First-principles data

With BLYP, we obtain for trigonal ordered Ge₀.₅Si₀.₅O₂ (space group #164) an electron effective mass m* of 0.52 m0.

With SevenNet-0 (machine-learned potential), we obtain for FeB-type YNi ((100) in-plane biaxial strain of +2.25%) a V/N of 20.4 Å³ per atom. Experimentally, unstrained YNi (Pnma) has a volume of 20.34 Å³/atom (diffraction).

With r2SCAN+rVV10, we obtain for rhombohedral MnNiC₂O₆ (space group #148) a net magnetic moment μ of 0.30 μ_B/atom.

Calculations on hexagonal NbWSi (space group #189) with PET-OMat-S (machine-learned potential) (remark: without LO-TO splitting) yield a highest-frequency Γ mode without LO–TO splitting of 463 cm^-1.

With GGA-PBEsol, we obtain for monoclinic ZrSi₃O₈ (space group #5) a mass density of 2.338 g/cm³, a mean nearest-neighbour (NN) spacing of 1.649 angstrom, an a-axis length of 7.487 angstrom, a lattice constant b of 7.621 angstrom, a unit cell dimension c of 7.554 angstrom and a β (conventional cell) of 90.03 °.

With PET-OMat-S (machine-learned potential), we obtain for Na2BaNBr (space group P4/mmm) a Hill shear modulus of 19.33 GPa, a VRH-averaged elastic modulus E of 47.13 GPa, a C11 of 53.71 GPa, a C12 of 19.56 GPa, a C13 of 12.40 GPa and a C33 of 55.43 GPa.

With PET-OMat-S (machine-learned potential), we obtain for MgS (space group R3m) a V/N of 23.1 Å³ per atom. Measurements on MgS (Fm-3m) find a volume of 17.61 Å³/atom (diffraction).

Calculations on trigonal PtSeS (space group #156) ((0001) in-plane biaxial strain of +3%) with rev-vdW-DF2 yield a V/N of 19.5 Å³ per atom.

With GGA-PBE, we obtain for LiCa2GaO4 (space group P4/mmm) a V/N of 12.3 Å³ per atom.

With MACE-MPA-0 (machine-learned potential), we obtain for WZ GaAs a Hill shear modulus of 31.76 GPa, a VRH-averaged elastic modulus E of 82.08 GPa and an energy relative to zinc blende of -0.04 meV per atom. As measured, GaAs (F-43m) has a shear modulus of 48.7 GPa and a Young's modulus of 124 GPa.

Calculations on CrTi6C4Si (space group P-6m2) with r²SCAN yield a density of states within about 0.4 eV of the Fermi energy of 0.336 states/eV per atom, a spin polarization P close to the Fermi level of 3.85 % and a max. atomic spin moment m_s of 3.309 μ_B.

Calculations on monoclinic ordered PdGe₀.₁₂₅Si₀.₈₇₅ (space group #8) (same cell size and shape as Ni₈GeSi₇) with GGA-PBEsol yield a density of states within about 0.4 eV of the Fermi energy of 0.209 states/eV per atom.

With GGA-PBE, we obtain for monoclinic Hf₅P₅O₂ (space group #12) a d_avg (P site to first-shell neighbours) of 2.624 angstrom.

Calculations on monoclinic ordered Ge₁.₅Si₁.₅N₄ (space group #6) ((100) biaxial strain, ε_∥ = +3%, ε_⊥ = 0) with GGA-PBE (remark: doubtful) yield a strain energy of 28.30 meV per atom.

With SCAN, we obtain for orthorhombic SnSi₃C₂Ge₂ (space group #25) a V/N of 16.6 Å³ per atom.

Calculations on rhombohedral Na₄ZnPAs (space group #160) with GGA-PBEsol yield an electron effective mass m* of 0.17 m0.